First-principles data

## gaseous Nb(NH2)3⁻, quartet, anion of: triamidoniobium
B2GP-PLYP-D3(BJ)//ωB97X-D3(BJ) results
remark: a ground state's spin is unsure
electronic spin-state splitting E_doublet − E_quartet: 0.07 eV

## S/Al(110) with 8.9 S atoms nm⁻² adsorbed on the originally clean surface, removal of one surface atom as Al(g), lateral cell area of 0.90 nm²
rev-vdW-DF2//r2SCAN+rVV10 results
remark: not checked against measurements; a rebuilt layer, which a real surface needn't reach; an upper bound
E_removal (easiest site found, any ligands from the surface): 3.14 eV

## interstitial O in a stack of monoclinic HfO2(010) between W(110) electrodes with 5.6 more O per nm², 1.5 Å from the electrode's outer plane at interface 1, 9.4×10¹³ per cm²
DFT (r2SCAN) results
remark: one site in one model; not checked against measurements
defect formation energy, EF set by the metal electrode, μ from the total energy of the O2 molecule: -4.06 eV

## β-Si3N4(0001) with 6.0 OH and 6.0 NH per nm², etch step (*N)2(*NH)Si(OH) + HF(g) → (*N)2SiF(OH)···*NH2 (HF adding across the Si-N back bond (to *NH), with a neighbouring group of the surface as the proton's relay), 1.50 nm² cell
r2SCAN+rVV10 results
remark: not checked against measurements; the surface is metastable, as it has a lower form
adsorption energy E_ads before reaction (negative = exothermic): -0.59 eV
product energy relative to the separated reactants: 0.33 eV
ΔE_rxn (separated reactants → product, best site found): 0.27 eV

## gaseous IrCp(CO)(PMe3), name: carbonyl(cyclopentadienyl)(trimethylphosphine)iridium
ωB97M-V//ωB97X-D3(BJ) results
contribution of carbon 2p atomic orbitals to the molecular orbital that loses an electron on vertical ionization: 48 %
contribution of iridium 5d atomic orbitals to the molecular orbital that loses an electron on vertical ionization: 37 %
contribution of oxygen 2p atomic orbitals to the molecular orbital that loses an electron on vertical ionization: 8 %
fraction of the vertically ionized orbital outside the occupied free-atom shells: 5 %
r_rms (ionized orbital, vertical ionization): 2.1 angstrom

## cleavage of the Si–N bond by HF in water for the Si(NH2)3-NHCH3 cluster model of SiCN, 3 additional explicit H₂O, etchant at 1 mol L⁻¹, associative reaction path
ωB97M-V/SMD//B3LYP-D4 results
remark: this method missed its lab check
electronic energy change on forming the reactant complex from the isolated reactants: -73.3 kJ mol⁻¹
electronic energy of the first transition state (Si-F bond formation) relative to the separated reactants: -64.2 kJ mol⁻¹
electronic energy of the intermediate adduct with respect to the isolated reactants: -127.1 kJ mol⁻¹
electronic energy of the second transition state (Si–N bond breaking) with respect to the isolated reactants: -96.2 kJ mol⁻¹
electronic energy of the post-reaction complex with respect to the separated reactants: -170.7 kJ mol⁻¹

## Cu (space group Fm-3m), free-standing 1.02 nm diameter [110] nanowire, 18 atoms per repeat
PBEsol on rescaled r2SCAN geometries results
remark: not checked against measurements
per-atom excess energy E_exc vs. bulk (0 K): 0.516 eV/atom
effective surface energy γ_eff at 0 K (excess energy per nominal area): 1.85 J/m^2

## reaction Ti(N(CH3)2)2Cl2(g) + 4 SiHCl3(g) → TiSi2(s) + 2 SiCl4(g) + 2 CH3NCH2(g) + 6 HCl(g)
ωB97M(2) with measured sublimation enthalpies and rev-vdW-DF2's formation energy of the solid results
remark: the same calculation in ωB97M-V missed its lab check
ΔH_rxn(298 K): 6.70 eV

## Ta2Si (space group I4/mcm), vacancy-mediated Ta self-diffusion jump, jump distance 2.94 Å, fractional displacement (-0.17, 0.17, 0.5)
RPBE results
remark: not checked against measurements
migration barrier: 2.82 eV

## Si(110):H with one H on every top-layer Si atom, plus 3.2 adsorbed H per nm², lateral cell area of 1.25 nm²
r2SCAN+rVV10 results
remark: a rebuilt layer, which a real surface needn't reach
mean atoms-in-molecules (AIM) charge by Bader partitioning for added H with Si coordination number 1: -0.67 e
d(H-Si), mean for added H bonded to 1 Si: 1.483 angstrom

## an isolated pair of neutral F and Nb atoms, lowest electronic state found, positive if the Nb end is positive
scalar-relativistic r2SCAN results
dipole moment with the atoms 0.5 Å apart: 2.74 D
dipole moment with the atoms 0.6 Å apart: 0.60 D
dipole moment with the atoms 0.7 Å apart: -1.95 D
dipole moment with the atoms 0.8 Å apart: -2.69 D
dipole moment with the atoms 0.9 Å apart: -3.18 D
dipole moment with the atoms 1 Å apart: -2.98 D

## hydrogen-free silicon oxycarbide glass with 9 atomic percent carbon (simulated as Si42C10O64), reaction Si-O + NH3 → Si-NH2 + H-O of one molecule with one Si-O bond, one representative site, d(Si–O) = 1.61 Å, ∠Si–O–Si = 122°, attacked Si bound to 4 O, leaving O to 2 Si
r2SCAN+rVV10 results
remark: this method missed its lab check on reaction energies; the glass is a bond-switching model; other bonds change too
energy of the product minus that of the free molecule plus the empty glass: 0.93 eV

## interfacial S in the Cu(111)/bcc-Ta(110) coincidence-lattice supercell, area per solute 0.78 nm², surface cell ratio 14:10, relative rotation 10.2°, residual Ta strain 3.1% / -2.7%
RPBE results
remark: the same calculation in r2SCAN missed its lab check; an idealized interface, with no sites tried inside the Ta; the conductor would break within itself first
solute-induced change in the work of separation per solute atom in the Rice-Wang model, solute on the Ta side after fracture (negative = embrittling): -2.30 eV

## hexagonal GaN, Pd interstitial migration, path: the lowest for long-range travel within one plane, charge 0
DFT (PBEsol) results
remark: not checked against measurements
E_mig: 0.64 eV
activation volume for migration (positive when the barrier increases with pressure): -0.4 Å³
biaxial strain sensitivity of the activation energy for migration, (001) plane, tension positive: 64 meV/%
smallest signed change in migration barrier per unit tensile strain over all orientations, uniaxial stress along [100]: 9 meV/%
max. dE_m/dε over orientations (uniaxial stress ∥ [100], tensile ε > 0): 36 meV/%

## InGaZnO4 (space group P2/m), O-site N neighboring Ga-site Al (N_O–Al_Ga), Ga and Zn ordered in rows, charge +2, spin 1/2, on the O site with 2 Ga and 2 Zn at a mean 1.99 Å, about Cs symmetry, nucleus: O with 2 Ga at 1.86 to 1.93 Å and 1 Zn at 2.06 Å, 3.09 Å from the atom with the most spin, mean of 2 alike
hybrid DFT (HSE06) results
p-projected spin magnetization within the atom's PAW sphere: 0.009 electrons

## Ru(0001), with a quarter layer of O in hcp hollows (2×2), surface Ru atom (bonded to O and 9 Ru, and to 2 C and Ru of the adsorbate; 1.0 Å below the adsorbate-free surface's top heavy atom; one of 3 alike) beside intact adsorbed tricarbonyl(1,3-cyclohexadiene)ruthenium, coverage 0.99 per nm²
r2SCAN on r2SCAN+rVV10 geometries results
ground-state Bader charge of Ru: 0.35 e
Ru Bader charge (core-hole state, incl. hole charge): 0.03 e

## tetragonal (P42/nmc) ZrO2 with Ge on 6.25% of the cation sites, clamped to the polar phase's (111) plane at -3% biaxial strain, in its own lowest orientation, one quasi-random Zr30Ge2O64 cell
DFT (r2SCAN) results
remark: the same calculation in r2SCAN+rVV10 missed its lab check; the tetragonal cell is distorted, and is tetragonal only on average
mean static k value at fixed strain: 28.0
strain-clamped static relative permittivity normal to the film, c axis at about 55° to the normal: 27.5
lowest eigenvalue of the clamped static dielectric tensor: 18.0
second-largest principal static permittivity at constant strain: 32.8
ε_max^S (static, largest principal value): 33.1

## Li2AgPb (space group F-43m)
DFT (PBEsol) results
lattice constant a: 6.635 angstrom
measured: a = 6.678 Å (Li2EX series)

## N/RhSi(011) with Si termination (MnP-type, b < a < c setting), simulation cell of 1.58 nm² in the surface plane
rev-vdW-DF2 results
remark: the surface itself rearranges; at best metastable in rev-vdW-DF2; lies above a mixture of thinner and denser layers in rev-vdW-DF2
Φ(θ = 7.6 nm⁻²): 5.46 eV
mean net charge per adsorbate from Bader analysis, coverage 7.6 per nm²: -1.76 e

## gaseous SeI4⁻, doublet, rearranged, anion of: selenium tetraiodide
ωB97X-D3(BJ) results
Hirshfeld charge of the selenium atom: 0.00 e
lowest Hirshfeld partial charge on any I atom: -0.32 e
maximum Hirshfeld partial charge among the I atoms: -0.18 e
spin population (Hirshfeld) of the selenium atom: 0.01
lowest Hirshfeld spin population among the iodine atoms: 0.00
maximum Hirshfeld atomic spin population for I: 0.50

## amorphous SiO2 with 4.1 OH groups/nm², surface O atom (bonded to H and Si, and to Ti of the adsorbate; donating an H bond to O; 0.4 Å below the adsorbate-free surface's top heavy atom; one of 2 alike) beside intact adsorbed TiI4, adsorbed at a surface density of 0.69 × 10¹⁴ per cm²
r2SCAN on r2SCAN+rVV10 geometries results
remark: one small patch, and a learned potential made the glass; the surface is metastable, as it has a lower form
ground-state Bader charge of O: -1.53 e
O Bader charge (core-hole state, incl. hole charge): -0.92 e
max–min spread in initial-state O 1s chemical shifts among like atoms: 0.11 eV

## gas-phase reaction S(NMe2)2 → SH(NMe2) + MeN=CH2
r2SCAN-D4//PBE0-D3(BJ) results
remark: not checked against measurements
enthalpy change of the reaction at 298 K: 65.7 kJ mol⁻¹

## gas-phase dissociative ionization e⁻ + MePO3H2 → CH3PO2OH + H⁺ + 2 e⁻, parent molecule: methylphosphonic acid
B2GP-PLYP-D3(BJ)//ωB97X-D3(BJ) results
remark: not checked against measurements
0 K thermochemical threshold energy: 18.36 eV

## otherwise H-saturated Si(001)(2×1), reaction SiH2Cl2(g) → SiH2Cl* + Cl* (dissociative adsorption; SiH2Cl goes to the P atom and Cl to the Si atom) at the two atoms of one dimer (bare Si and bare P), 2.36 nm² slab cell
transition-state theory on RPBE//r2SCAN+rVV10 results
remark: r2SCAN+rVV10 missed its lab check on barriers; a barrierless path may exist
common logarithm of the barrier-crossing frequency per free site, in s⁻¹, from the gas at 1 Torr and 400 °C: -8.7
common logarithm of the barrier-crossing frequency per free site, in s⁻¹, from the gas at 1 Torr and 600 °C: -6.2
common logarithm of the barrier-crossing frequency per free site, in s⁻¹, from the gas at 1 Torr and 800 °C: -4.7
common logarithm of the barrier-crossing frequency per free site, in s⁻¹, from the gas at 1 Torr and 1000 °C: -3.6

## perovskite BaTiO3, (001) film at +1% biaxial strain, space group Amm2, pseudocubic axes a ≤ b, single domain at 0 K and fixed strain
r2SCAN+rVV10 with PBEsol's Born charges and ε∞ results
remark: this method missed its lab check; a very soft mode makes the permittivity uncertain normal to the film; functionals disagree over twofold along one direction; the cell is polar, so this may be a frozen ferroelectric's response
smallest principal component of the static permittivity tensor: 24.0
second-largest principal static dielectric constant: 40.9
maximum static dielectric eigenvalue ε_max: 1380

## clean W(110) surface, reaction [C2H5O]* + Hf(OtBu)4 → OtBu* + [C2H5O]Hf(OtBu)3 (Hf(OtBu)4 = tetrakis(tert-butoxo)hafnium) at a full inhibitor layer of ethanol (bound by EtOH → C2H5O* + ½ H2; 6.7 per nm²), less one molecule per cell,, lateral cell area: 1.48 nm²
rev-vdW-DF2//r2SCAN+rVV10 results
remark: not checked against measurements; from a constrained structure, not a true saddle; the reference layer relaxed to a lower form
ΔE‡ relative to the separated reactants: 4.40 eV
activation energy from the adsorbed state: 5.19 eV

## clean Mo(110) surface, reaction Si(NCO)4 → Si(NCO)3* + NCO*, lateral cell area: 1.12 nm²
r2SCAN+rVV10 results
remark: not checked against measurements
final-state energy with products adsorbed, relative to reactants at infinite separation: -5.06 eV

## Gd-Nb co-doped m-ZrO2 (P21/c), 3.12 cat% Gd and 3.12 cat% Nb, relaxed lattice parameters and positions (zero stress), one Zr30GdNbO64 SQS, no configurational averaging
r2SCAN+rVV10 results
effective coordination number of gadolinium: 6.8
average bond length of Gd: 2.282 angstrom
effective coordination number of zirconium: 6.7
average bond length of Zr: 2.143 angstrom
effective coordination number of niobium: 6.4
average bond length of Nb: 2.044 angstrom

## gas-phase dissociative ionization e⁻ + TaO(OMe)3 → TaO(OMe)2 + OCH3⁺ (rearranged) + 2 e⁻
r2SCAN-D4//ωB97X-D3(BJ) results
remark: not checked against measurements
0 K thermochemical threshold energy: 12.25 eV

## CH3NCH adsorbed on Si-terminated HfSi(210) (axes b < c < a)
rev-vdW-DF2 results
Bader charge on the adsorbate (net): -1.40 e
ΔΦ upon adsorption (1 adsorbate per 1.07 nm²): -0.35 eV
largest harmonic frequency of the adsorbed species: 2993 1/cm

## a-SiBCN (8 at.% H, Si28B24N54C8H10 supercell), reaction Si-N + H2 → Si-H + H-N of one molecule with one Si-N bond, one typical site: 1.77 Å bond, attacked Si with 4 N neighbors, leaving N with 1 B and 2 Si neighbors, angles to the bond 110° and 130°
transition-state theory on r2SCAN+rVV10 results
remark: not checked against measurements; the glass is a bond-switching model; this glass's gap and easiest reactions may be those of defects; may be several orders of magnitude too high; the highest of 2 saddles; the attacked bond doesn't fully break; no tunnelling or back reaction
log10 of the first-order rate constant in s⁻¹ at 25 °C for a molecule adjacent to the bond: -41.1
base-10 logarithm of the per-bond reaction rate in s⁻¹ under equilibrium with the gas phase (p = 1 bar, T = 25 °C): -42.9

## hafnon (HfSiO4), O vacancy defect neighboring O-site F (v_O–F_O), minimum-energy configuration at every charge state
DD-r2SCAN results
remark: not checked against measurements
minimum principal component of the elastic dipole tensor, charge state -1, Fermi level at the valence band maximum (positive for expansion): -6.3 eV
intermediate principal component of the defect elastic dipole in charge state -1, Fermi energy at the valence-band maximum, positive for a defect that expands the host: -1.7 eV
highest principal component of the elastic dipole tensor, P_max (charge state -1, Fermi level at the valence band maximum, positive for expansion of the host): 4.3 eV